Crystal; Symmetry; Case; Functional; Remark; Result; expt.
Ti4Au2C2N; P-3m1; -; DFT-r2SCAN; -; volume per atom 12.5 Å3/atom; -
Ti2BN(10-12) surface; P63/mmc; -; DFT-r2SCAN; -; vacuum work function 3.75 eV; -
La2TiRuO6; P21/c; -; DFT-r2SCAN; -; volume per atom 12.4 Å3/atom; -
Na2NiGa6Al20O41; C2/m; -; DFT-HSE06; -; calculated minimum vertical gap between the valence and conduction bands 4.37 eV; -
Ta7Ni18Pd3(001) surface; P21/m; spin-restricted; DFT-r2SCAN; -; surface energy γ 1.65 J/m^2; -
CsNb2O4; P4/mmm; -; DFT-r2SCAN; -; "density 6.62 g/cm3; signed distance to the hull of all other phases (positive above) 143 meV per atom; energy of cohesion 6.00 eV atom⁻¹; DOS(E_F) 0.24 per eV per atom"; -
Ti3O5(301) surface; C2/m; -; DFT-r2SCAN; -; surface energy γ 1.13 J/m^2; -
CsNi3Ge3; P-3m1; -; r²SCAN+rVV10; the magnetic order is undecided; "largest site-resolved magnetic moment 0.16 Bohr magnetons; volume magnetization μ_0M 0.01 T; absolute spin polarisation at the Fermi level 7 %; energy change from FM to the most stable non-FM ordering -3 meV per magnetic atom"; -
BIG (Bi3Fe5O12); -; -; DFT-HSE06; -; calculated VBM–CBM gap 3.19 eV; -
Te6S3O20; Pm; -; r²SCAN+D4; -; enthalpy of formation -1.20 eV atom⁻¹; -
TaIO5; Pm; -; DFT-HSE06; -; calculated VBM–CBM gap 2.29 eV; -
CaFeTiSb2(PO4)6; R3; -; r²SCAN+U; -; "density 3.55 g/cm3; signed distance to the hull of all other phases (positive above) 24 meV per atom"; -
Sc4Zr4In; I4/mmm; -; DFT-r2SCAN; -; enthalpy of formation -0.07 eV atom⁻¹; -
Pt2CuAl; P4/mmm; -; DFT-r2SCAN; -; K_0 208 GPa; -
ErScNi; Pnma; -; DFT-r2SCAN; -; K_0 75 GPa; -
LiSbO2; C2/c; -; G0W0 from r²SCAN (with r²SCAN's spin-orbit coupling added); -; "calculated direct QP gap (G₀W₀+SOC) 3.74 eV; calculated energy of the minimum direct gap above E_g in G₀W₀ with SO coupling 0.17 eV"; -
MgTe; F-43m; -; HSE06+D3; -; volume per atom 32.1 Å3/atom; MgTe (P63mc): volume = 32.42 Å³/atom (diffraction)
AgTaMoS4; P2/m; -; r²SCAN+rVV10; -; volume per atom 18.4 Å3/atom; -
NaFeAs2O7; P21/c; -; r²SCAN+U; -; net magnetization 0.00 μ_B/atom; -
ZnAl2S4; P-3m1; -; r²SCAN+D4; -; "density 2.93 g/cm3; signed distance to the hull of all other phases (positive above) 120 meV per atom"; ZnAl2S4 (wurtzite, P63mc): density = 2.727 g/cm³ (prepared at 1100 C, X-ray diffraction)
LaPd4B(001) surface; Pnma; -; DFT-r2SCAN; -; surface energy γ 1.34 J/m^2; -
VGaAl2; I4/mmm; -; r²SCAN+rVV10; -; K_0 131 GPa; -
Bi4B6O15; C2/c; -; DFT-HSE06; -; "calculated minimum vertical gap between the valence and conduction bands 4.66 eV; calculated band-gap energy (incl. SOC) 4.02 eV"; -
TlY2Pa3O12; P-3m1; -; DFT-r2SCAN; -; first-stage gravimetric O2 release capacity 1.3 %; -
BeGeN2; Pna21; -; r²SCANh; -; enthalpy of formation -0.78 eV atom⁻¹; -
BiOCl; R-3m; -; r²SCAN+rVV10; -; enthalpy of formation -1.34 eV atom⁻¹; BiOCl (tetragonal, P4/nmm): formation enthalpy = -366.9 kJ/mol (298 K)
KZr2O2N; P63mc; -; DFT-r2SCAN; -; "modulus of rigidity 90 GPa; modulus of elasticity in tension 223 GPa"; -
SmInO3; Pnma; -; DFT-r2SCAN; 4f moments left out; net magnetization 0.00 μ_B/atom; -
SrS2; Pa-3; -; r²SCAN+rVV10; -; volume per atom 27.9 Å3/atom; -
GdAg8In7Te12Se4; P1; -; r²SCAN+rVV10; the magnetic order is undecided; "largest site-resolved magnetic moment 7.01 Bohr magnetons; volume magnetization μ_0M 0.08 T; energy change from FM to the most stable non-FM ordering -1 meV per magnetic atom"; -
PdPtIn2; Fm-3m; (111) surface; r²SCAN+rVV10; -; surface energy γ 1.21 J/m^2; -
KNa5Ra3Ba6Hg3As6S6; P31m; -; DFT-r2SCAN; -; volume per atom 32.6 Å3/atom; -